First-principles data

At the r2SCAN meta-GGA level, monoclinic wolframite-type cupric tungstate shows an atomic volume of 11 Å³/atom. In the lab, CuWO4 (P-1) shows a volume of 11.10 Å³/atom (diffraction). According to r2SCAN meta-GGA, LiSbS2 in Pna21 has an atomic volume of 22 Å³/atom. At the HSEsol level, CuScS2 in I-42d, no. 122 shows a net magnetization of 0.0 Bohr magnetons per atom. At the r2SCAN+U level, CoMn(TeO3)2 in Pmc2_1, no. 26 shows a maximum local magnetic moment of 4.22 μ_B, a magnetisation μ0M of 0.23 T and a ferromagnetic stabilization energy relative to the lowest competing magnetic order of -25 meV per magnetic atom.